## LaNiBN (space group P4/nmm), +1.5% (100) biaxial strain
PET-MAD-S 1.6 (machine-learned potential) results
volume: 13.1 Å³/atom
experimental value: unstrained LaNiBN (P4/nmm): volume 13.29 Å³/atom (diffraction)

## BiOBr, sheet
DFT (r2SCAN) results
theoretical smallest direct gap: 3.523 eV

## TaNbN<sub>2</sub> (space group P-6), -2.4% biaxial strain in (0001), no Poisson relaxation
DFT-PBE results
density of states within about 0.4 eV of the Fermi level: 0.119 states/eV per atom

## HfTiGe<sub>2</sub> (space group Cmmm), [010] axis strained uniaxially by +1.5%
DFT-PBE results
longest distance from Hf to its first shell of neighbours: 3.159 Å
mean transverse strain: -0.320 %

## ordered K0.5Na0.5Pt2Se1.5S1.5 (space group Cm, #8), -0.8% biaxial strain parallel to (001)
DFT-PBE results
longest distance from Na to its first shell of neighbours: 3.143 Å
strain normal to the (001) plane: 0.834 %

## Li2SnF6 (space group P-31m)
DFT (r2SCAN) results
mean electron mass: 0.79 m_e

## MgZnO<sub>2</sub> (space group Cm), -1% (100) biaxial strain
DFT (r2SCAN) results
lattice constant a: 21.55 Å
lattice constant b: 3.232 Å
lattice constant c: 5.557 Å
density: 4.320 g/cm³
mean distance to the nearest neighbour: 1.957 Å
shortest distance from Zn to its first shell of neighbours: 1.960 Å

## w-aluminum nitride
GW (G0W0 from PBEsol) results
theoretical smallest direct gap: 5.853 eV
experimental value: band gap 6.2 eV (2H, 300 K)

## HZO (space group Pc), -0.8% (001) biaxial strain
HSE06@PBE results
theoretical smallest direct gap: 6.254 eV

## Mn<sub>2</sub>CoPdNi<sub>12</sub> (space group I4/mmm)
DFT-PBEsol results
net moment: 0.95 μB/atom

## Fe<sub>6</sub>CoNi (space group Amm2), +1% (001) biaxial strain
vdW-DF results
density of states within about 0.2 eV of the Fermi level: 0.916 states/eV per atom
spin polarisation near the Fermi level: -44.79 %
largest spin moment on one atom: 2.561 μB

## RbAgCl<sub>2</sub> (space group P4/mmm)
DFT-PBE results
mean electron mass: 0.33 m_e

## Hg<sub>3</sub>InGa<sub>2</sub>C<sub>3</sub> (space group P-62m)
PET-MAD-S 1.6 (machine-learned potential) results
elastic constant C44: 16.01 GPa
Poisson's ratio (Hill average): 0.320
longitudinal speed of sound in a polycrystal: 3.759 km/s
transverse speed of sound in a polycrystal: 1.934 km/s
elastic Debye temperature: 247.0 K

## PtSeTe (space group P3m1), [1-100] axis strained uniaxially by +1%
r2SCAN+D3(BJ) results
mean transverse strain: -0.398 %

## Mo<sub>2</sub>CoNiP<sub>2</sub> (space group P-62m), external pressure of 6 GPa
DFT-PBE results
lattice constant a: 5.767 Å
lattice constant c: 7.494 Å
density: 8.572 g/cm³
mean distance to the nearest neighbour: 2.271 Å
shortest distance from Ni to its first shell of neighbours: 2.200 Å
longest distance from Ni to its first shell of neighbours: 2.800 Å

## Fe6PtNi (space group P4/mmm), -2.25% biaxial strain in the (110) plane, other dimensions held
DFT-PBEsol results
net moment: 2.06 μB/atom